According to r2SCAN+SOC, MgTi2C (R-3m, No. 166) has a calculated bandgap of 0.00 eV.
According to r2SCAN+D3(BJ), HfZrSe3Te (P3m1, No. 156) (-2.25% [1-100] uniaxial strain) has a calculated bandgap of 0.00 eV.
At the r2SCAN meta-GGA level, 18R-ZnS (R3m) shows a calculated bandgap of 2.73 eV. In the lab, ZnS (β, zincblende, F-43m) shows a band gap of 3.84 eV.
At the HISS level, CaMn2P2 (P-3m1, No. 164) (+1.5% [0001] uniaxial strain, lateral dimensions fixed) (remark: doubtful) shows a calculated bandgap of 0.58 eV.
According to r2SCAN+SOC, WAlO4 (Cmmm, No. 65) (-2% biaxial strain parallel to (001)) has a calculated bandgap of 0.00 eV.
At the r2SCAN meta-GGA level, Li2AuGe (F-43m, No. 216) shows a calculated bandgap of 0.00 eV.
At the HSE06 hybrid DFT level, LaPd2Al3 (P6/mmm, No. 191) shows a calculated bandgap of 0.00 eV. In the lab, LaPd2Al3 (P6/mmm) shows a band gap of 0 eV (a metal, no gap).
According to DFT-LDA, Y2In2S (R-3m) (+2% biaxial strain in the (0001) plane, other dimensions held) has a calculated bandgap of 0.00 eV.